1. ordered GaP0.75As0.25 in P3m1, no. 156: PBE ΔHf -0.39 eV/atom
2. chromium thallium boride Cr3TlB4 in Pmmm, no. 47: PBE net magnetic moment μ 0.15 μB/atom
3. AsPN2Cl4 in Cm, no. 8, uniaxial strain ∥ [010]: +4.5%: HSE06@PBE theoretical Eg (direct) 4.422 eV
4. intermetallic CoNi2Cu2 in R3m, no. 160, under biaxial strain of +1.5% in the (0001) plane: r2SCAN a-axis lattice constant 2.514 Å, cell length c 30.53 Å, ρ 9.047 g/cm^3, avg. NN distance rNN 2.475 Å, min. Cu–1NN distance 2.489 Å, distance from Cu to its farthest first-shell neighbor 2.546 Å
5. ordered CdSe0.2Te0.8 in R3m, no. 160: r²SCAN+rVV10 theoretical Eg (direct) 0.843 eV; vs experiment: CdSe0.2Te0.8 (alloy, F-43m): band gap = 1.43 eV (photoluminescence)
6. copper zinc tin sulfide in I-4, no. 82: revPBE ΔHf -0.42 eV/atom; vs experiment: formation enthalpy = -468 kJ/mol (at 298 K, by reaction calorimetry from simple sulphides)
7. scandium indium oxide ScInO3 in P63/mmc, no. 194, in the unit cell of ScGaO3: HSE06 theoretical Eg (direct) 4.831 eV
8. manganese germanium nitride in P3m1, no. 156: SevenNet-0 (machine-learned potential) (remark: not the ground state) bulk modulus B0 87 GPa
9. beta-silicon nitride in P63/m, no. 176, at a pressure of 10 GPa: MACE-MPA-0 (machine-learned potential) cell volume per atom 10.2 Å³ per atom; vs experiment: Si3N4 (P63/m) at ambient pressure: volume = 10.39 Å³/atom (200 K, diffraction)
10. ordered SrHf0.5Ti0.5O3 in Amm2, no. 38, under biaxial strain of +1.5% in the (001) plane: PBEsol average electron effective mass 2.89 m_e
11. GeSb2SeTe3, nanosheet, +1.5% equibiaxial in-plane strain: LDA (remark: doubtful) IP 5.34 eV
12. lithium bismuth zirconium oxide LiBiZr2O6 in P4/mmm, no. 123: PBE cell volume per atom 14.1 Å³ per atom